First-principles data

At the HSE06@PBE level, InTe in P63/mmc (+1.6% uniaxial strain along [11-20]) shows a calculated energy gap of 0.6 eV. Measurements on InTe (P63/mmc) find a band gap of 1.8 eV (film, 2 layers, scanning tunnelling spectroscopy).
According to vdW-DF, Cu4ClI3 in Cm has a calculated energy gap of 1.1 eV.
At the PBEsol level, nickeline (nickel arsenide) in P63/mmc (under biaxial strain of -1% in the (10-10) plane) shows a calculated energy gap of 0.0 eV. In the lab, unstrained NiAs (niccolite, P63/mmc) shows a band gap of 0 eV (metallic, no gap).
According to r2SCAN0, ordered In0.5Ga0.5N in P3m1 has a calculated energy gap of 2.2 eV. In experiments on In0.5Ga0.5N (alloy, wurtzite, P63mc), the band gap is 1.75 eV (film, 295 K, optical absorption).
At the PBE level, anatase titanium dioxide in I41/amd shows a calculated energy gap of 2.1 eV. Measurements on it find a band gap of 3.29 eV (anatase).
At the LDA level, Ag3AsS3 in R3c (+3% uniaxial strain along [0001], other dimensions held) shows a calculated energy gap of 0.8 eV. As measured, unstrained Ag3AsS3 (R3c) has a band gap of 2.0 eV (approximate).
According to PBEsol, ordered Ga0.5Al0.5As in Pmn21 has a calculated energy gap of 1.0 eV.
At the HSE06@PBE level, Li2TaNbO6 in R3 shows a calculated energy gap of 5.4 eV.